At the r2SCAN+D4 level, ZnAs2Cl2 in R-3m, #166 shows a net spin moment of 0.00 μB per atom.

According to DFT-r2SCAN, Zn5Cu5Li2 in Pmm2, #25 has a formation energy from the elements of -0.13 eV/atom.

According to DFT-r2SCAN, ZnHg3Au4 in P4/mmm, #123 has a charge-current spin polarization Pj (majority spin positive) of 0.00 %, a smallest principal plasma frequency of 7.53 eV, a free-carrier plasma frequency along the direction where it is highest of 7.88 eV, a resistivity–mean free path product of 10.9 10⁻¹⁶ Ω m², a ρ × λ (best axis) of 10.8 10⁻¹⁶ Ω m² and a ρ × λ (worst-case axis) of 11.0 10⁻¹⁶ Ω m².

Measurements on PtAs2 (Pa-3) find a volume of 17.70 Å³/atom (diffraction). According to DFT-HSE06, sperrylite (platinum diarsenide) has a cell volume per atom of 17.8 Å³ per atom.

At the r2SCAN+rVV10, from the optical spectrum level, ThAsS in P4/nmm, #129 shows a plasma frequency of the Drude term of 5.37 eV.

At the Meep, on PBEsol level, AlRe6Ti3 in Amm2, #38 (gap: HSE06, wavelength: 365, period: 100, width: 30, height: 150) shows a wire grid polarizer contrast ratio at 365 nm of 45.2 dB and a wire-grid transmittance T at λ = 365 nm of 62 %.

According to r2SCAN+rVV10, diphosphorus trisulfide in C2, #5 has a theoretical E_gap of 1.91 eV.

According to DFT-r2SCAN, Hf3LiN4 in I-43m, #217 has a cell volume per atom of 11.3 Å³ per atom.

In experiments on Bi4Ge3O12 (I-43d), the band gap is 4.1 eV (eulytite, 298 K, approximate value), the band gap is 4.1 eV (eulytite, 298 K, approximate) and the density is 7.1 g/cm³ (single crystal). According to DFT-HSE06, Bi4Ge3O12 in I-43d has a theoretical minimum direct band gap of 5.04 eV, a theoretical band gap in the presence of spin-orbit coupling of 4.55 eV, a mass density of 6.94 g/cm³ and an energy relative to the most stable decomposition products of -35 meV atom⁻¹.

Measurements on GaN (2H, P63mc) find a band gap of 3.39 eV (300 K). At the DFT-r2SCAN level, 4H-gallium nitride shows a theoretical E_gap of 2.26 eV.

At the spin-polarised G₀W₀@r2SCAN (with PBEsol+U's spin-orbit coupling added) level, VMg3S4 in Pm-3m, #221 (start: r²SCAN) shows an Eg (r²SCAN+G₀W₀+SOC) of 2.75 eV, an exchange splitting of the conduction band edge from G0W0 on top of r2SCAN including spin-orbit coupling of 0.00 eV and a r2SCAN+G0W0+SOC separation between the conduction band edge and the lowest unoccupied d state of 0.00 eV.

According to DD-r2SCANH, BeCo2O4 in Imma has a theoretical E_gap of 2.01 eV.

Experiment gives WO3 (monoclinic, P21/c) a band gap of 2.8 eV. According to DD-r2SCANH with spin-orbit coupling, WO3 in P2/c has a theoretical E_gap of 3.57 eV.

As measured, MgSiN2 (Pna21) has a density of 3.12 g/cm³ (X-ray density, X-ray powder diffraction). According to DFT-r2SCAN, orthorhombic MgSiN2 in Pna21 has a mass density of 3.15 g/cm³, an energy relative to the most stable decomposition products of -215 meV atom⁻¹ and a cohesive energy per atom of 5.36 eV/atom.

According to r2SCAN+U, Na6Cu3Ti2GeO12 in P-1 has a formation energy from the elements of -2.00 eV/atom.

At the r2SCAN+rVV10 level, silicon monotelluride in Cmc21, #36 shows a net spin moment of 0.00 μB per atom.

At the DFT-r2SCAN level, SiO2 in C2 shows a net spin moment of 0.00 μB per atom.

According to r2SCAN+rVV10, cubic perovskite strontium lithium hydride has an orientation-averaged dn/dp of 6.86 10⁻³ per GPa, a maximum stress-optic coefficient of 10.62 per TPa, a maximum acousto-optical figure of merit n⁶p²/(ρv³) for longitudinal sound waves of 2.70 10⁻¹⁵ s³/kg and a highest value of the Brillouin figure n⁷p²/(ρv) of 208.8 10⁻⁹ m² s/kg.

At the DFT-HSE06 level, CdHg6As4Br6 in Pa-3, #205 shows a theoretical minimum direct band gap of 2.46 eV.

According to r2SCAN+rVV10, La6O6(O2)5 in C2/m has a wavenumber of the softest optical phonon of 45 cm-1.

At the r2SCAN+DMFT at 600 K with a fixed double counting, paramagnetic, with an assumed rate for phonons level, Fe4CoTe4 in Pmm2, #25 (double counting: fixed, bands: r2scan, kelvin: 600) shows a ρ_DMFT(600 K) of 353 μΩ cm and a S(600 K) from paramagnetic DMFT of -17 μV/K.

At the r2SCAN+rVV10 level, BiSb2As in Pmn21, #31 shows a formation energy from the elements of 0.00 eV/atom.

At the DFT-r2SCAN level, the (110) surface of LiAl2VN4 in Pmn21 shows a γ_surf of 1.65 J m-2.

At the isotropic Eliashberg theory in r2SCAN level, Cu3MgH in Pm-3m, #221 (spin-orbit: if heavy) shows an isotropic Eliashberg Tc of 38.9 K.